{"formula": "α-MgH2", "xc": "PBE", "theoretical density [g/cm³]": 1.430, "mean nearest-neighbor separation [Å]": 1.940, "a [Å]": 4.508, "lattice parameter c [Å]": 3.008, "avg. NN distance at the H site (3 neighbors) [Å]": 1.949, "expt.": "density = 1.45 g/cm³ (tetragonal, 298 K), a = 4.501, c = 3.01 Å (α, rutile)"}
{"formula": "TiNbGe2", "sg": "Amm2", "xc": "PBEsol", "theoretical density [g/cm³]": 7.334, "mean nearest-neighbor separation [Å]": 2.706, "a [Å]": 8.407, "unit-cell parameter b [Å]": 3.060, "avg. NN distance at the Nb site (12 neighbors) [Å]": 2.862}
{"formula": "ordered AgGa0.5Al0.5Te2", "sg": "No. 82", "xc": "PBE", "theoretical density [g/cm³]": 5.438, "mean nearest-neighbor separation [Å]": 2.698, "a [Å]": 6.396, "lattice parameter c [Å]": 12.28, "avg. NN distance at the Ag site (4 neighbors) [Å]": 2.800}
{"formula": "AlB3As4", "sg": "Pmm2", "xc": "r²SCAN+D3(BJ)", "theoretical density [g/cm³]": 3.692, "mean nearest-neighbor separation [Å]": 2.003, "a [Å]": 3.505, "unit-cell parameter b [Å]": 7.396, "lattice parameter c [Å]": 6.230, "first-shell ⟨d⟩ at the As site [Å]": 2.006}
{"formula": "WTiSTe3", "sg": "No. 156", "xc": "rev-vdW-DF2", "theoretical density [g/cm³]": 7.487, "mean nearest-neighbor separation [Å]": 2.656, "a [Å]": 3.480, "lattice parameter c [Å]": 13.67, "avg. NN distance at the Ti site (6 neighbors) [Å]": 2.751}
{"formula": "TaMoB4", "sg": "No. 187", "xc": "PBE", "theoretical density [g/cm³]": 9.311, "mean nearest-neighbor separation [Å]": 1.948, "a [Å]": 3.036, "lattice parameter c [Å]": 14.31, "avg. NN distance at the Ta site (10 neighbors) [Å]": 2.413}
{"formula": "YNiC2", "sg": "No. 38", "xc": "PBEsol", "theoretical density [g/cm³]": 6.030, "mean nearest-neighbor separation [Å]": 1.817, "a [Å]": 3.555, "unit-cell parameter b [Å]": 4.483, "lattice parameter c [Å]": 5.931, "avg. NN distance at the Y site (14 neighbors) [Å]": 2.755, "expt.": "a = 3.572, b = 4.507, c = 6.032 Å (single crystal, 320 K, single-crystal X-ray diffraction, on the paper's own axes)"}
{"formula": "WCu", "sg": "No. 129", "xc": "r2SCAN", "theoretical density [g/cm³]": 14.61, "mean nearest-neighbor separation [Å]": 2.581, "a [Å]": 3.187, "lattice parameter c [Å]": 5.535, "avg. NN distance at the W site (14 neighbors) [Å]": 2.834}
{"formula": "anatase HfO2", "xc": "PBEsol", "theoretical density [g/cm³]": 8.467, "mean nearest-neighbor separation [Å]": 2.048, "a [Å]": 3.973, "lattice parameter c [Å]": 10.46, "avg. NN distance at the Hf site (6 neighbors) [Å]": 2.071, "expt.": "HfO2 (tetragonal, P42/nmc): density = 10.01 g/cm³ (high-temperature phase)"}
{"formula": "CuYTe2", "sg": "No. 115", "xc": "PBE+D3(BJ)", "theoretical density [g/cm³]": 6.655, "mean nearest-neighbor separation [Å]": 2.886, "a [Å]": 4.952, "lattice parameter c [Å]": 4.147, "avg. NN distance at the Y site (4 neighbors) [Å]": 2.886}
{"formula": "Hf5Si3", "sg": "No. 193", "xc": "LDA", "theoretical density [g/cm³]": 11.51, "mean nearest-neighbor separation [Å]": 2.675, "a [Å]": 7.770, "lattice parameter c [Å]": 5.393, "first-shell ⟨d⟩ at the Hf site [Å]": 2.760, "expt.": "density = 10.83 g/cm³ (Mn5Si3 type), a = 7.888, c = 5.557 Å (D8_8 hexagonal)"}
{"formula": "NiFe", "sg": "No. 221", "xc": "PBEsol", "theoretical density [g/cm³]": 8.604, "mean nearest-neighbor separation [Å]": 2.431, "a [Å]": 2.807, "smallest separation between any nickel atom and another atom [Å]": 2.431, "expt.": "NiFe (tetrataenite, P4/mmm): density = 8.28 g/cm³"}
{"formula": "InAs", "sg": "No. 129", "xc": "PBE+D3(BJ)", "theoretical density [g/cm³]": 6.742, "mean nearest-neighbor separation [Å]": 2.802, "a [Å]": 4.610, "lattice parameter c [Å]": 4.398, "avg. NN distance at the As site (4 neighbors) [Å]": 2.802, "expt.": "InAs (F-43m): density = 5.67 g/cm³"}
{"formula": "V4Ag5", "sg": "No. 139", "xc": "PBEsol", "theoretical density [g/cm³]": 8.931, "mean nearest-neighbor separation [Å]": 2.587, "a [Å]": 9.497, "lattice parameter c [Å]": 3.064, "first-shell ⟨d⟩ at the Ag site [Å]": 2.908}
{"formula": "Ba2YRuO6", "sg": "Fm-3m", "xc": "PBEsol", "theoretical density [g/cm³]": 6.480, "mean nearest-neighbor separation [Å]": 2.175, "a [Å]": 8.314, "avg. NN distance at the Y site (6 neighbors) [Å]": 2.206, "expt.": "a = 8.338 Å (295 K, powder X-ray diffraction)"}
{"formula": "ordered In0.25Ga0.25Al0.5N", "sg": "No. 39", "xc": "PBEsol", "theoretical density [g/cm³]": 5.180, "mean nearest-neighbor separation [Å]": 1.929, "a [Å]": 6.470, "unit-cell parameter b [Å]": 6.414, "lattice parameter c [Å]": 9.100}
{"formula": "ZnSiAs2", "sg": "No. 123", "xc": "PBEsol", "theoretical density [g/cm³]": 6.007, "mean nearest-neighbor separation [Å]": 2.810, "a [Å]": 3.415, "lattice parameter c [Å]": 5.767, "avg. NN distance at the As site (14 neighbors) [Å]": 2.995, "expt.": "ZnSiAs2 (chalcopyrite, I-42d): density = 4.69 g/cm³ (pycnometric)"}
{"formula": "TaMoN", "sg": "No. 119", "xc": "r2SCAN", "theoretical density [g/cm³]": 12.80, "mean nearest-neighbor separation [Å]": 2.139, "a [Å]": 4.337, "lattice parameter c [Å]": 8.028, "avg. NN distance at the Ta site (3 neighbors) [Å]": 2.148}
{"formula": "zinc-blende GaAs", "sg": "F-43m", "xc": "PBE", "theoretical density [g/cm³]": 5.053, "mean nearest-neighbor separation [Å]": 2.490, "a [Å]": 5.750, "avg. NN distance at the As site (4 neighbors) [Å]": 2.490, "expt.": "density = 5.31 g/cm³ (cubic, 298 K), a = 5.66 Å (zincblende, 298 K)"}
{"formula": "LaScGaN3", "sg": "I4mm", "xc": "PBEsol", "theoretical density [g/cm³]": 6.122, "mean nearest-neighbor separation [Å]": 2.114, "a [Å]": 3.248, "lattice parameter c [Å]": 15.20, "avg. NN distance at the La site (6 neighbors) [Å]": 2.490}
{"formula": "TaRuCN", "sg": "No. 160", "xc": "PBEsol", "theoretical density [g/cm³]": 12.08, "mean nearest-neighbor separation [Å]": 2.059, "a [Å]": 3.143, "lattice parameter c [Å]": 14.84, "avg. NN distance at the Ru site (6 neighbors) [Å]": 2.236}
{"formula": "PrYAl4", "sg": "No. 216", "xc": "PBE", "theoretical density [g/cm³]": 4.470, "mean nearest-neighbor separation [Å]": 2.969, "a [Å]": 7.947, "avg. NN distance at the Pr site (16 neighbors) [Å]": 3.331}
{"formula": "YFeO3", "sg": "Pm-3m", "xc": "PBEsol", "theoretical density [g/cm³]": 6.231, "mean nearest-neighbor separation [Å]": 2.013, "a [Å]": 3.717, "avg. NN distance at the Y site (12 neighbors) [Å]": 2.628, "expt.": "YFeO3 (perovskite, Pnma): density = 5.667 g/cm³ (from unit-cell volume)"}
{"formula": "Co", "sg": "No. 225", "xc": "PBE", "remark": "doubtful", "theoretical density [g/cm³]": 9.544, "mean nearest-neighbor separation [Å]": 2.439, "a [Å]": 3.449, "avg. NN distance at the Co site (12 neighbors) [Å]": 2.439, "expt.": "density = 8.72 g/cm³ (beta, fcc, x-ray), a = 3.544 Å (β, fcc, 298 K)"}
{"formula": "ZnTiAg2", "sg": "No. 225", "xc": "r2SCAN", "theoretical density [g/cm³]": 8.498, "mean nearest-neighbor separation [Å]": 2.754, "a [Å]": 6.359, "avg. NN distance at the Ag site (8 neighbors) [Å]": 2.754}
{"formula": "ordered Al0.25Ga0.75As", "sg": "No. 8", "case": "Cm order with 46% unlike pairs", "xc": "LDA", "theoretical density [g/cm³]": 4.981, "mean nearest-neighbor separation [Å]": 2.435, "a [Å]": 13.09, "unit-cell parameter b [Å]": 7.940, "lattice parameter c [Å]": 9.492, "lattice angle β of the conventional cell [°]": 133.6}
{"formula": "ordered Hf0.5Zr0.5S2", "sg": "No. 65", "xc": "r2SCAN", "theoretical density [g/cm³]": 4.816, "mean nearest-neighbor separation [Å]": 2.519, "a [Å]": 8.587, "unit-cell parameter b [Å]": 8.594, "lattice parameter c [Å]": 3.719, "avg. NN distance at the S site (3 neighbors) [Å]": 2.545}
{"formula": "Zr3Nb2WN6", "sg": "No. 65", "xc": "PBEsol", "theoretical density [g/cm³]": 9.131, "mean nearest-neighbor separation [Å]": 2.215, "a [Å]": 4.442, "unit-cell parameter b [Å]": 13.35, "lattice parameter c [Å]": 4.462, "avg. NN distance at the Zr site (6 neighbors) [Å]": 2.226}
{"formula": "zinc-blende NbN", "xc": "PBE", "theoretical density [g/cm³]": 6.580, "mean nearest-neighbor separation [Å]": 2.062, "a [Å]": 4.761, "smallest separation between any niobium atom and another atom [Å]": 2.062, "expt.": "NbN (phase not stated): density = 8470 kg/m³"}
{"formula": "ordered Ga0.2Al0.8P", "sg": "No. 44", "xc": "PBEsol", "theoretical density [g/cm³]": 2.707, "mean nearest-neighbor separation [Å]": 2.365, "a [Å]": 3.867, "unit-cell parameter b [Å]": 19.32, "lattice parameter c [Å]": 5.461, "avg. NN distance at the P site (4 neighbors) [Å]": 2.366}
{"formula": "delta-TaN", "sg": "No. 225", "xc": "PBEsol", "theoretical density [g/cm³]": 15.41, "mean nearest-neighbor separation [Å]": 2.190, "a [Å]": 4.380, "avg. NN distance at the Ta site (6 neighbors) [Å]": 2.190, "expt.": "density = 15.6 g/cm³ (δ, fcc), a = 4.336 Å (δ, fcc)"}
{"formula": "In2AlNAs2", "sg": "P3m1", "xc": "PBE", "theoretical density [g/cm³]": 5.153, "mean nearest-neighbor separation [Å]": 2.295, "a [Å]": 3.992, "lattice parameter c [Å]": 9.820, "first-shell ⟨d⟩ at the Al site [Å]": 1.879}